InGa₃P₄ (space group P4̄m2)
functional: PBEsol
elastic constant C33: 124.0 GPa
elastic constant C44: 58.68 GPa
Poisson's ratio (Hill average): 0.257
Vickers hardness (empirical estimate): 6.977 GPa
longitudinal speed of sound in a polycrystal: 5.694 km/s
transverse speed of sound in a polycrystal: 3.257 km/s

ScInN₂ (space group R3̄m)
functional: rev-vdW-DF2
elastic constant C33: 343.8 GPa
elastic constant C44: 81.37 GPa

Sn₃C₂Ge (space group I4̄m2)
functional: LDA
elastic constant C33: 160.3 GPa
elastic constant C44: 76.94 GPa
Poisson's ratio (Hill average): 0.239
Vickers hardness (empirical estimate): 9.734 GPa
longitudinal speed of sound in a polycrystal: 5.291 km/s
transverse speed of sound in a polycrystal: 3.098 km/s

brucite H₂MgO₂
functional: r2SCAN+rVV10
elastic constant C33: 79.71 GPa
elastic constant C44: 31.99 GPa
Poisson's ratio (Hill average): 0.200
measured: C33 46.3 GPa (brucite, trigonal, single crystal, 300 K, Brillouin scattering), C44 21.7 GPa (brucite, trigonal, single crystal, 300 K, Brillouin scattering)

AlGa2P3 (space group I-4m2)
functional: PBEsol
elastic constant C33: 132.3 GPa
elastic constant C44: 64.52 GPa
Poisson's ratio (Hill average): 0.253
Vickers hardness (empirical estimate): 7.634 GPa
longitudinal speed of sound in a polycrystal: 6.564 km/s
transverse speed of sound in a polycrystal: 3.773 km/s

2H delafossite copper indium oxide
functional: LDA
elastic constant C33: 371.3 GPa
elastic constant C44: 18.14 GPa
Poisson's ratio (Hill average): 0.379
longitudinal speed of sound in a polycrystal: 5.495 km/s
transverse speed of sound in a polycrystal: 2.425 km/s
elastic Debye temperature: 344.1 K

BiScO₃ (bismuth scandate) (space group P3m1), in the LuScO₃ lattice
functional: PBE
elastic constant C33: 243.5 GPa
elastic constant C44: 106.2 GPa

In4TeSeS2 (space group P3m1)
functional: PBE+D3(BJ)
elastic constant C33: 37.23 GPa
elastic constant C44: 10.06 GPa

SrO₂ (strontium peroxide) (space group I4/mmm)
functional: r2SCAN
elastic constant C33: 134.3 GPa
elastic constant C44: 36.41 GPa
Poisson's ratio (Hill average): 0.262
longitudinal speed of sound in a polycrystal: 5.654 km/s
transverse speed of sound in a polycrystal: 3.211 km/s
elastic Debye temperature: 441.7 K

S (sulphur) (space group P3₂21)
functional: PBEsol
elastic constant C33: 120.1 GPa
elastic constant C44: 7.30 GPa
Poisson's ratio (Hill average): 0.255
measured: S (amorphous, glassy): Poisson's ratio 0.379 (273 K)

chalcopyrite zinc silicon arsenide (space group I4̄2d)
functional: WC
elastic constant C33: 118.6 GPa
elastic constant C44: 57.69 GPa
Poisson's ratio (Hill average): 0.275
longitudinal speed of sound in a polycrystal: 5.511 km/s
transverse speed of sound in a polycrystal: 3.071 km/s
elastic Debye temperature: 365.6 K
measured: Debye temperature 347 K (calorimetric, specific heat)

BaSnP₂O₈ (space group P3̄m1)
functional: PBEsol
elastic constant C33: 88.25 GPa
elastic constant C44: 36.99 GPa

AlH3 (space group R-3c)
functional: LDA
elastic constant C33: 121.1 GPa
elastic constant C44: 59.53 GPa

BN (boron nitride) (space group P6̄m2)
functional: rev-vdW-DF2
elastic constant C33: 37.47 GPa
elastic constant C44: 6.00 GPa

NaLaHf₂O₆ (space group P4/mmm)
functional: PBEsol
elastic constant C33: 362.2 GPa
elastic constant C44: 61.41 GPa
Poisson's ratio (Hill average): 0.290
longitudinal speed of sound in a polycrystal: 6.186 km/s
transverse speed of sound in a polycrystal: 3.361 km/s
elastic Debye temperature: 468.6 K

Ba₂TiPbO₆ (space group P4/mmm)
functional: PBEsol
elastic constant C33: 263.3 GPa
elastic constant C44: 80.61 GPa
Poisson's ratio (Hill average): 0.250
longitudinal speed of sound in a polycrystal: 5.909 km/s
transverse speed of sound in a polycrystal: 3.412 km/s
elastic Debye temperature: 467.1 K